According to HSE, titanium orthosilicate (TiSiO4) (space group No. 3) ((001) biaxial strain, ε = -1.5%) has a calculated band gap of 5.81 eV.
At the GGA-PBE level, Cd2Zn3S4Se (space group No. 160) ((0001) biaxial strain, ε = -2.4%) shows a calculated band gap of 0.53 eV.
Experimentally, unstrained SiC (4H, P63mc) has a band gap of 3.1 eV (298 K). At the GGA-PBE level, 4H-SiC (space group P63mc) (-3% uniaxial strain along [0001], other dimensions held) shows a calculated band gap of 2.05 eV.
At the GGA-PBEsol level, scandium arsenate (ScAsO4) (space group No. 82) (at the lattice parameters of ScPO4) (remark: doubtful) shows a calculated band gap of 4.66 eV.
In the lab, CsLiMoO4 (F-43m) shows an optical gap of 4.2 eV (single crystal, optical absorption edge). According to HSE06@PBE, lithium cesium molybdate (CsLiMoO4) (space group No. 8) has a calculated band gap of 5.77 eV.
At the GGA-PBEsol level, Sc2Nb2AuAg (space group P1) (Cm order) shows a calculated band gap of 0.00 eV.
At the GGA-PBE level, VRe2Sn (space group Ama2) shows a calculated band gap of 0.00 eV.
According to HSE06@PBE, MgSn3O4 (space group No. 99) has a calculated band gap of 1.48 eV.